DFT results

When Ni2Cr3CGe3 (P63/mcm) is calculated with PBE, the highest spin moment of any atom is 0.730 μB.

We ran LDA+U on CdCoTe2 (P-4m2) and found that its highest spin moment of any atom is 2.250 μB.

When a sheet of Zr2VWSe8 is calculated with r2SCAN (remark: not the ground state; doubtful), the highest spin moment of any atom is 1.558 μB.

When NaGdTiO4 (Pbcm) is calculated with PBE+U, the highest spin moment of any atom is 6.840 μB.

We ran LDA on MnO2 (I41/amd) (remark: not the ground state) and found that its highest spin moment of any atom is 2.622 μB and its energy per atom referenced to the Fd-3m structure is -9.86 meV/atom. In experiments on MnO2 (rutile, P42/mnm), the ordered moment is 2.34 μB (for Mn, neutron scattering).

We ran r2SCAN on MnGaTaO5 (C2/c) and found that its highest spin moment of any atom is 4.580 μB.

We ran vdW-DF-C09 on RbVFeO6 (Imma) and found that its highest spin moment of any atom is 1.724 μB.

When La2TlCoO6 (P21/c) is calculated with r2SCAN, the highest spin moment of any atom is 3.000 μB.

When delafossite AgCrO2 (R-3m) is calculated with PBE0, the highest spin moment of any atom is 2.895 μB.

When Y3TiO6 (P-62m) (-1% biaxial strain in the (0001) plane) is calculated with HSE03, the highest spin moment of any atom is 0.740 μB.

When KV4Co3O12 (R-3) is calculated with r2SCAN, the highest spin moment of any atom is 2.550 μB.

We ran HSE06 on CoNiSi (F-43m) and found that its highest spin moment of any atom is 2.096 μB.

When BaFeO3 (Pm-3m) (+1.5% shear strain between [001] and [110]) is calculated with HSE06, the highest spin moment of any atom is 3.521 μB.

When MnP-type FeAs (Pnma) is calculated with PBE, the highest spin moment of any atom is 1.149 μB. Experimentally, FeAs (Pnma) has an ordered moment of 0.5 μB (MnP type, for Fe, double-helical spin order).

When Be8NbCr3 (P3m1) is calculated with PBE, the highest spin moment of any atom is 0.000 μB.

We ran PBE on Pb2ZrRuO6 (R3m) (on the lattice of Pb2ZrSnO6) (remark: doubtful) and found that its highest spin moment of any atom is 1.397 μB.

We ran PBE on Ba2MnS3 (P-6) and found that its highest spin moment of any atom is 4.191 μB. As measured, Ba2MnS3 (orthorhombic Pnma) has an ordered moment of 3.38 μB (single crystal, for Mn, 4 K, single-crystal neutron diffraction).

We ran LDA on thortveitite-type Mn2P2O7 (C2/m) and found that its highest spin moment of any atom is 4.365 μB.

We ran PBEsol on TiBiFe2O6 (R3) (+3% biaxial (0001) strain at constant perpendicular cell length) and found that its highest spin moment of any atom is 3.610 μB and its half-trace of the in-plane stress tensor (compression negative) is 10.58 GPa.

When C15 TiCo2 (Fd-3m) is calculated with LDA, the highest spin moment of any atom is 0.000 μB.

When a sheet of V3GeSe8 (isotropic in-plane strain of +2.4%) is calculated with PBE, the highest spin moment of any atom is 0.898 μB, the strain-induced change in total energy is 8.702 meV/atom and the average in-plane stress σ_2D (+ tensile, − compressive) is 1.601 N/m.

We ran PBE on BeCr3Al9 (P63/mmc) and found that its highest spin moment of any atom is 0.000 μB.

We ran BLYP on Ni3SeO6 (R3) (remark: not the ground state) and found that its highest spin moment of any atom is 1.550 μB.

We ran LDA on Fe2CoPtB2 (Fmm2) and found that its highest spin moment of any atom is 1.674 μB.